DFT results

We ran PBEsol on GeS (R3m) (ε_[0001] = +2%, uniaxial) and found that its total energy per atom referenced to zero strain is 0.897 meV/atom and its σ<sub>uniaxial</sub> (tensile > 0) is 0.856 GPa.
When Ge<sub>3</sub>Si<sub>5</sub> (Pmm2) (biaxially strained by +4.5% in the (001) plane, cell otherwise fixed) is calculated with PBEsol, the total energy per atom referenced to zero strain is 47.41 meV/atom and the mean in-plane stress (negative in compression) is 7.265 GPa.
We ran PBE+D3(BJ) on Sn<sub>3</sub>SiSe<sub>8</sub> (P-3m1) (ε<sub>biax</sub> = -2.25% in the (0001) plane) and found that its total energy per atom referenced to zero strain is 10.78 meV/atom and its mean in-plane stress (negative in compression) is -3.212 GPa.
We ran r2SCAN on Ga<sub>2</sub>PSb (R3m) (remark: doubtful) and found that its electronic DOS in a window of about ±0.2 eV centered on the Fermi energy is 0.018 states/eV per atom.
We ran PBE on MgZnO2 (P-4m2) (-1.5% biaxial strain in the (001) plane) and found that its calculated minimum direct band gap is 1.886 eV. As measured, MgZnO2 (alloy, P63mc) has a band gap of 4.5 eV (film).
We ran MACE-MPA-0 (machine-learned potential) on Al<sub>4</sub>In<sub>2</sub>N<sub>3</sub>As<sub>3</sub> (Cm) (remark: without LO-TO splitting) and found that its top zone-centre optical mode is 624 1/cm.
When BeCdSSe (P3m1) is calculated with RPBE+U, the harmonic mean of the directional hole effective masses is 0.392 mₑ.
When α-GeTe (ε<sub>biax</sub> = +1.6% in the (0001) plane) is calculated with PBEsol, the (0001) out-of-plane strain is -1.432 %.